We ran HSE06 hybrid DFT on Ra<sub>2</sub>SmTaO<sub>6</sub> (Fm-3m) (remark: 4f levels left out) and found that its calculated VBM–CBM gap is 4.97 eV.
When SrPa<sub>2</sub>Pt<sub>3</sub>P<sub>3</sub> (P-6m2) is calculated with r2SCAN meta-GGA, the calculated VBM–CBM gap is 0.00 eV.
When LaNbN<sub>2</sub>S (P4mm) is calculated with GGA-PBE, the calculated VBM–CBM gap is 0.62 eV.
When CaSnN2 (R-3m) is calculated with DD-r2SCANH with spin-orbit coupling, the calculated VBM–CBM gap is 3.22 eV. In experiments on it, the band gap is 2.3 eV (UV-vis diffuse reflectance).
When beryllium orthosilicate (R-3) is calculated with r2SCAN+rVV10, the calculated VBM–CBM gap is 6.61 eV. Experimentally, it has a band gap of 8.5 eV (single crystal, 300 K, estimate from VUV reflection and luminescence excitation spectra).
We ran HSE06 hybrid DFT on CsLuF4 (P21/c) and found that its calculated VBM–CBM gap is 8.06 eV.
When ordered GeBr<sub>0.5</sub>Cl<sub>1.5</sub> (P3m1) is calculated with HSE06 hybrid DFT, the calculated VBM–CBM gap is 3.35 eV.
We ran r2SCAN meta-GGA on Mg<sub>6</sub>V<sub>4</sub>As<sub>2</sub>O<sub>21</sub> (C2) and found that its calculated VBM–CBM gap is 3.00 eV.